First-principles data

TiMoSeTe3 in P3m1 (-4.5% uniaxial strain along [11-20]) was studied in vdW-DF-cx, where its calculated VBM–CBM gap equals 0.0 eV.
Within DFT-PBEsol, C14 ZrMn₂ (ferromagnetic) is found to have a magnetic moment of 0.3 μ_B/atom.
Within AM05, Zn2SSe in P3m1 (+1% biaxial strain in the (11-20) plane) is found to have a calculated direct band gap of 1.265 eV.
Within MACE-MPA-0 (machine-learned potential), TiTaMo₂ in Fm3̄m is found to have an isotropic shear modulus μ (Hill approximation) of 44.02 GPa, a Young's modulus E in the Hill approximation of 122.1 GPa, an elastic stiffness coefficient c11 of 308.5 GPa, an elastic stiffness coefficient c12 of 115.3 GPa, an elastic stiffness coefficient c44 of 24.37 GPa and a Poisson's ratio (Voigt–Reuss–Hill average) of 0.387.
Al₂NP in P3m1 was studied in MACE-MPA-0 (machine-learned potential), where its isotropic shear modulus μ (Hill approximation) equals 54.37 GPa, its Young's modulus E in the Hill approximation equals 141.4 GPa, its elastic stiffness coefficient c11 equals 175.1 GPa, its elastic stiffness coefficient c12 equals 84.06 GPa, its elastic stiffness coefficient c13 equals 74.48 GPa and its elastic stiffness coefficient c33 equals 255.9 GPa.
YPtCu₄ in F4̄3m was studied in DFT-PBE, where its electronic DOS in a window of about ±0.2 eV centered on the Fermi energy equals 0.649 states/eV per atom.
Within r2SCAN+D4, BaCu in P63/mmc is found to have an electronic DOS in a window of about ±0.2 eV centered on the Fermi energy of 0.644 states/eV per atom.
Within Tersoff (force field), SiGe₇ in P4̄3m (+1.6% (111) biaxial strain) is found to have an average volume per atom of 23 Å³/atom.
HfZrVS₆ in P3m1 was studied in DFT-r2SCAN, where its magnetic moment equals 0.2 μ_B/atom.
NbMoSe₄ in P2₁/m was studied in rev-vdW-DF2, where its electronic DOS in a window of about ±0.4 eV centered on the Fermi energy equals 0.405 states/eV per atom.
LiAuClI in Pmm2 was studied in PBE+D3 (remark: doubtful: it includes the strain energy of another functional's geometry), where its ΔHf equals -0.8 eV per atom.
A 2D sheet of antimony(III) telluride was studied in DFT-r2SCAN, where its ionization potential equals 5.0 eV.
Within PBEsol+D3, delafossite copper indium oxide in R3̄m (+1.6% (112̄0) biaxial strain) (remark: doubtful: the gap is so narrow that the bands may be crossed or inverted) is found to have a calculated direct band gap of 0.488 eV.
LaYTe₆ in Amm2 (under biaxial strain of +2.4% in the (001) plane, other dimensions fixed) was studied in DFT-PBE, where its calculated VBM–CBM gap equals 0.0 eV.
InAlN2 in P3m1 (+1% biaxial strain in the (11-20) plane) was studied in DFT-PBEsol (remark: doubtful), where its static relative permittivity equals 11.
Within TASK, cubic SrTiO3 in Pm-3m (at 4.5 GPa) is found to have a me* of 0.63 m_e. As measured, SrTiO3 (Pm-3m) has an electron mass of 1.5 mₑ (a cyclotron mass, at a low temperature, by quantum oscillations, on electron-doped single crystals).
Within PBE+D3(BJ), PdTaNbS₆ in Cm (uniaxial strain ∥ [010]: +1.5%) is found to have an average volume per atom of 19 Å³/atom.
2H-tin(IV) sulfide was studied in MACE-MPA-0+D3(BJ) (machine-learned potential), where its average volume per atom equals 22 Å³/atom.
LiZrNbAg in Pmm2 (-1% (100) biaxial strain) was studied in DFT-PBE, where its d_max from Li to its first coordination shell equals 3.214 Å and its out-of-plane strain ε⊥ for the (100) orientation equals 0.653 %.
Within DFT (LDA), Ge5Si2C in P3m1 (+3% uniaxial strain along [11-20]) is found to have an average volume per atom of 19 Å³/atom.
Fe2Pt3Pd3 in P4mm was studied in EAM (force field), where its average volume per atom equals 14 Å³/atom.
Within DFT-PBE, bismuth titanate in C2/m (-0.8% (001) biaxial strain) is found to have an average volume per atom of 13 Å³/atom. Experiment gives unstrained Bi4Ti3O12 (Fmmm) a volume of 12.97 Å³/atom (diffraction).
BaCaHfZrO₆ in Pmmm was studied in DFT-PBEsol, where its me* equals 0.48 m_e.
thallium gallium sulfide in P3m1 was studied in MACE-MPA-0+D3(BJ) (machine-learned potential), where its lowest q = 0 optical phonon frequency ν_opt (minus sign if imaginary) equals 17.50 cm⁻¹.
titanium orthosilicate in F4̄3m was studied in DFT-PBE, where its mass density equals 1.853 g/cm³, its mean nearest-neighbour distance equals 1.662 Å, its a-axis lattice constant equals 7.946 Å and its mean distance d_avg of the 4 nearest atoms from the Ti site equals 1.808 Å.
Au₅Bi in R32 (uniaxial strain ∥ [11̄00]: +1.6%) was studied in DFT-PBE, where its a-axis lattice constant equals 5.516 Å, its mass density equals 16.49 g/cm³ and its mean ε_trans equals -0.860 %.
Within r2SCAN+rVV10, a 2D sheet of GeBiSbTe₄ (biaxial strain ε∥ = -2%) (remark: doubtful) is found to have an ionization potential of 4.7 eV.
Within DFT-PBEsol, Pt₂NiAg₂Cu₇ in Pmmm (under 8 GPa pressure) is found to have a d_max from Ag to its first coordination shell of 2.705 Å and a relative change in volume ΔV/V0 of -3.949 %.
indium(III) fluoride in Pm3̄m (-2.4% (001) biaxial strain) was studied in DFT-r2SCAN, where its me* equals 0.44 m_e.
TaNbMo₂Ir₄Si₄ in Pm (under biaxial strain of -2.4% in the (001) plane, other dimensions fixed) was studied in DFT-PBEsol, where its magnetic moment equals 0.0 μ_B/atom.
Sr₂MnFeO₆ in Fm3̄m was studied in optB88-vdW, where its magnetic moment equals 0.7 μ_B/atom.
Within DFT-HSE06, NaYAsBr in R3m is found to have a calculated direct band gap of 2.887 eV.